Simulation summary

With r2SCAN+rVV10, we obtain for Cr(111) surface (Im-3m) (8.9 Å film) a work function of 4.28 eV. Experimentally, Cr (Im-3m) has a work function of 4.5 eV.
Calculations on TiP-type ZrAs(11-20) surface (P63/mmc) (7.6 Å film) with LDA yield a work function of 4.34 eV.
With PBEsol, we obtain for the (010) surface of VMnB2 (Amm2) (9.0 Å film) a work function of 4.71 eV.
Calculations on Mn2CsP2(101) surface (I4/mmm) (7.3 Å film) with revPBE yield a work function of 3.40 eV.
Calculations on PdSe2(111) surface (Pa-3) (7.3 Å film) with r2SCAN yield a work function of 5.65 eV. Measurements on PdSe2 (puckered pentagonal layered, Pbca) find a work function of 4.88 eV (film, 20 layers, Kelvin probe force microscopy).
Calculations on Al2CuIr(110) surface (Cmme) (6.5 Å film) with r2SCAN+SOC yield a work function of 4.81 eV.
Calculations on the (11-20) surface of CdSnP2 (R3m) (6.3 Å film) with PBE+D3(BJ) yield a work function of 5.05 eV.
With PW91, we obtain for Ga3As2Sb(010) surface (Imm2) (6.2 Å film) a work function of 4.66 eV.
With PBEsol, we obtain for WP2(110) surface (C2/m) (5.8 Å film) a work function of 4.94 eV.
Calculations on the (110) surface of TiRuNiAl (P4mm) (8.6 Å film) with PBE yield a work function of 4.62 eV.
Calculations on the (010) surface of W3GeSi5 (Fmm2) (6.8 Å film) with LDA yield a work function of 4.49 eV.
Calculations on Pd(110) surface (Fm-3m) (8.2 Å film) with PBEsol yield a work function of 4.90 eV. Experiment gives it a work function of 5.07 eV ((110) face, from a review of measurements).
Calculations on Al3Ru2(001) surface (I4/mmm) (7.2 Å film) with PBEsol yield a work function of 3.47 eV.
With optB86b-vdW, we obtain for a (311)-oriented slab of Al (about 11 Å thick, with In for the outermost Al) (remark: doubtful) a work function of 4.11 eV.
With WC, we obtain for ordered MgSn0.5Si0.5N2(100) surface (I-4) (11.8 Å film) a work function of 5.16 eV.
With BLYP, we obtain for an isolated sheet of ZrSeTe (P3m1) (1 layer) a work function of 4.62 eV.